DFT results

- SrPt3Si2 (P6_3/mmc, no. 194), cobalt incorporated on the platinum sublattice (7-fold site), sublattice concentration 1/18: r2SCAN meta-GGA a 4.187 angstrom, c-axis lattice parameter 14.52 angstrom, mean dopant-site bond length (CN = 7) 2.452 angstrom, ΔV/V (per-atom volumes) -0.853 %
- Tl6SI4 (P4/mnc): r2SCAN meta-GGA a 9.314 angstrom, c-axis lattice parameter 9.850 angstrom [lab value: a = 9.176, c = 9.588 Å (293 K, diffraction)]
- Pt5PdGe2Si (Cm, no. 8): r2SCAN meta-GGA a 6.560 angstrom, unit cell dimension b 11.43 angstrom, c-axis lattice parameter 3.614 angstrom
- Mo4S5SeTe2 (Pm, no. 6), chlorine incorporated on the tellurium sublattice (site 2 of 2), sublattice concentration 1/4: r²SCAN+D3(BJ) a 5.626 angstrom, unit cell dimension b 3.251 angstrom, c-axis lattice parameter 12.93 angstrom, mean dopant-site bond length (CN = 3) 2.518 angstrom, ΔV/V (per-atom volumes) -1.736 %